{"compound": "ScSnTaO6", "space_group": "P42nm", "method": "r²SCAN", "pressure coefficient of the highest-frequency mode [cm-1/GPa]": 5.0, "mode Grüneisen parameter γ of the highest optical phonon": 1.27, "minimum of −∂ln ωi/∂ln V over modes with ωi ≥ 50 cm-1": -6.2, "modulus of volume elasticity [GPa]": 209}
{"compound": "SnVCo₂", "space_group": "Fm3̄m", "method": "r²SCAN", "pressure coefficient of the highest-frequency mode [cm-1/GPa]": 2.3, "mode Grüneisen parameter γ of the highest optical phonon": 1.91, "minimum of −∂ln ωi/∂ln V over modes with ωi ≥ 50 cm-1": 1.91, "modulus of volume elasticity [GPa]": 191}
{"compound": "SnBeAg₂Te₄", "space_group": "I4̄2m", "method": "r²SCAN+rVV10", "pressure coefficient of the highest-frequency mode [cm-1/GPa]": 17.3, "mode Grüneisen parameter γ of the highest optical phonon": 1.85, "minimum of −∂ln ωi/∂ln V over modes with ωi ≥ 50 cm-1": -0.5, "modulus of volume elasticity [GPa]": 49}
{"compound": "Sn₄Pd", "space_group": "Ccce", "method": "r²SCAN", "pressure coefficient of the highest-frequency mode [cm-1/GPa]": 5.4, "mode Grüneisen parameter γ of the highest optical phonon": 2.20, "minimum of −∂ln ωi/∂ln V over modes with ωi ≥ 50 cm-1": 1.0, "modulus of volume elasticity [GPa]": 65, "observed": "bulk modulus 89 GPa (powder)"}
{"compound": "MnRb₂Te₂", "space_group": "Ibam", "method": "r²SCAN+rVV10", "pressure coefficient of the highest-frequency mode [cm-1/GPa]": 8.4, "mode Grüneisen parameter γ of the highest optical phonon": 0.84, "minimum of −∂ln ωi/∂ln V over modes with ωi ≥ 50 cm-1": -0.2, "modulus of volume elasticity [GPa]": 19}
{"compound": "orthorhombic BIT", "space_group": "Aea2", "method": "r²SCAN", "pressure coefficient of the highest-frequency mode [cm-1/GPa]": 6.5, "mode Grüneisen parameter γ of the highest optical phonon": 0.64, "modulus of volume elasticity [GPa]": 83}
{"compound": "titanite-type TaAlCaO₅", "method": "r²SCAN", "pressure coefficient of the highest-frequency mode [cm-1/GPa]": 5.4, "mode Grüneisen parameter γ of the highest optical phonon": 0.64, "minimum of −∂ln ωi/∂ln V over modes with ωi ≥ 50 cm-1": -7.1, "modulus of volume elasticity [GPa]": 112}
{"compound": "Ga₂CuNb", "space_group": "P4/mmm", "method": "r²SCAN", "pressure coefficient of the highest-frequency mode [cm-1/GPa]": 3.3, "mode Grüneisen parameter γ of the highest optical phonon": 1.94, "minimum of −∂ln ωi/∂ln V over modes with ωi ≥ 50 cm-1": 1.6, "modulus of volume elasticity [GPa]": 151}